{"formula": "monoclinic cobalt digermanide (CoGe2)", "sg": "#12", "xc": "PBEsol", "compression modulus [GPa]": 141}
{"formula": "KHgH3", "sg": "Pm-3m", "xc": "PET-MAD-S 1.6 (machine-learned potential)", "compression modulus [GPa]": 49}
{"formula": "ScTaMn4", "sg": "P4/mmm", "xc": "PET-OMat-S (machine-learned potential)", "compression modulus [GPa]": 99}
{"formula": "orthorhombic bismuth orthotantalate (BiTaO4)", "sg": "#36", "xc": "r²SCAN", "compression modulus [GPa]": 87}
{"formula": "monoclinic K3LuH2F4", "sg": "#12", "xc": "PBEsol", "compression modulus [GPa]": 26}
{"formula": "hexagonal scandium bismuth antimonide (Sc2BiSb)", "sg": "#187", "xc": "MACE-MPA-0 (machine-learned potential)", "compression modulus [GPa]": 61}
{"formula": "RuB", "sg": "Immm", "xc": "HSE06", "compression modulus [GPa]": 326, "measured": "RuB (P-6m2): bulk modulus = 261 GPa (powder)"}
{"formula": "BeCdHgTe3", "sg": "P3m1", "xc": "MACE-MPA-0 (machine-learned potential)", "compression modulus [GPa]": 40}
{"formula": "rhombohedral strontium lanthanum tantalum oxide (Sr2LaTaO6)", "sg": "#148", "case": "same cell size and shape as Ba2LaTaO6", "xc": "r²SCAN", "compression modulus [GPa]": 99}
{"formula": "Sc4PtAuAg6", "sg": "I4mm", "xc": "PET-OMat-S (machine-learned potential)", "compression modulus [GPa]": 95}
{"formula": "Ti2V3Cu", "sg": "R-3m", "xc": "SevenNet-0 (machine-learned potential)", "compression modulus [GPa]": 152}
{"formula": "orthorhombic intermetallic RuCu6Pd2", "sg": "#71", "xc": "PET-OMat-S (machine-learned potential)", "compression modulus [GPa]": 165}
{"formula": "orthorhombic intermetallic Fe14AlPb", "sg": "#65", "xc": "PBEsol", "compression modulus [GPa]": 173}
{"formula": "tetragonal scandium platinum antimonide (ScPt5Sb)", "sg": "#123", "xc": "PBEsol", "compression modulus [GPa]": 200}
{"formula": "Nb2MoWSe10", "sg": "P-4m2", "xc": "PET-OMAD-S (machine-learned potential)", "compression modulus [GPa]": 44}
{"formula": "orthorhombic RbKLi2Cd2Te4", "sg": "#21", "xc": "HSE06", "compression modulus [GPa]": 19}